First-principles data

formula	symmetry	case	method	result	expt.
orthorhombic SnS	Pnma	temperature: 300 K	r²SCAN+rVV10	lattice thermal conductivity 2.5 W/(m K); isotopically pure lattice thermal conductivity 2.5 W/(m K); lattice thermal conductivity in 100 nm grains 1.9 W/(m K); lattice thermal diffusivity 1.5 mm²/s; isochoric heat capacity 1.60 MJ/(m³ K); heat capacity weighted anharmonic linewidth percent of frequency 2.2	thermal conductivity = 2.42 W/(m K) (single crystal, 300 K, light flash and DSC)
FeF4	P2_1/c	-	r²SCAN+U+rVV10	vibrational free energy (50 K) 58 meV/atom; vibrational free energy (100 K) 56 meV/atom; vibrational free energy (200 K) 45 meV/atom; vibrational free energy (298 K) 25 meV/atom; vibrational free energy (600 K) -73 meV/atom; vibrational free energy (1000 K) -259 meV/atom	-